[MACE-MPA-0 (machine-learned potential)] Y8Cu3Au3Zn2 [I4/mmm]: volume = 22.6 Å³ per atom
[PBEsol] InGaBP3 [Cm]: volume = 18.3 Å³ per atom
[PBEsol] KCeSe4 [P4/nbm]: volume = 27.0 Å³ per atom
[PET-OMAD-S (machine-learned potential)] Nb3W2Mo3 [P-1]: volume = 16.2 Å³ per atom
[SG4] La2Sc2BiSb [I4mm]: volume = 28.3 Å³ per atom
[MACE-MPA-0 (machine-learned potential)] Ca2SnS4 [Pbam]: volume = 23.3 Å³ per atom
[PBEsol] RuInSn [P4/mbm]: volume = 19.8 Å³ per atom
[r²SCAN] FrNa2LiCu2P2 [C2/m]: volume = 24.4 Å³ per atom
[r²SCAN] V12AlSn3 [Fm-3]: volume = 14.7 Å³ per atom
[rev-vdW-DF2] InGa3TeSe2S [Pm]: volume = 26.9 Å³ per atom
[r²SCAN] Cs2LiAgBr3Cl [P4mm]: volume = 34.1 Å³ per atom
[SevenNet-0 (machine-learned potential)] Hf2CSn [R3m]: volume = 17.5 Å³ per atom
[PBEsol] Cs2PtF6 [Fm-3m]: volume = 20.0 Å³ per atom
[PBEsol] MgGeSbAs [I2_12_12_1]: volume = 27.6 Å³ per atom
[PBEsol] Sc6CuTe2 [P-62m]: volume = 21.1 Å³ per atom
[PBEsol] Cs4TlCl5 [I4]: volume = 39.2 Å³ per atom
[PBEsol] In4AlGa5As8Bi2 [C2]: volume = 26.7 Å³ per atom
[BEEF-vdW] InYGa [P-62m]: volume = 23.5 Å³ per atom
[Stillinger-Weber (force field)] Cd3Zn2S2Te3 [R3m]: volume = 27.5 Å³ per atom
[r²SCAN] AuInSn [C2/m]: volume = 24.7 Å³ per atom
[r2SCAN+D3(BJ)-ATM] ScPd [Cmcm]: volume = 18.4 Å³ per atom [experiment: ScPd (Pm-3m): volume 17.69 Å³/atom (diffraction)]
[SevenNet-l3i5 (machine-learned potential)] Cs2TeO2F4 [C2/m]: volume = 21.3 Å³ per atom
[PBEsol] VRh [P4/mmm]: volume = 13.2 Å³ per atom [experiment: volume 13.58 Å³/atom (diffraction)]
[MACE-MPA-0 (machine-learned potential)] Ta3Zr3GaBi2 [P-62m]: volume = 20.8 Å³ per atom
[PET-OMAD-S (machine-learned potential)] BaMoSbO6 [P312]: volume = 15.8 Å³ per atom
[SevenNet-l3i5 (machine-learned potential)] Fe4RhPt [P2/m]: volume = 12.9 Å³ per atom
[r²SCAN] FeB-type hafnium monosilicide: volume = 16.9 Å³ per atom [experiment: volume 16.97 Å³/atom (diffraction)]
[MACE-MPA-0 (machine-learned potential)] ordered Zr0.5Ti1.5N [Amm2]: volume = 13.3 Å³ per atom
[r²SCAN] IrNi5 [Cm]: volume = 11.3 Å³ per atom
[PET-OMat-S (machine-learned potential)] Hf2ZrNi3Ga3 [Amm2]: volume = 15.6 Å³ per atom
[LDA] Ti2F3I3 [Amm2]: volume = 25.2 Å³ per atom
[r²SCAN] U2SbAsSe2 [P21/m]: volume = 24.7 Å³ per atom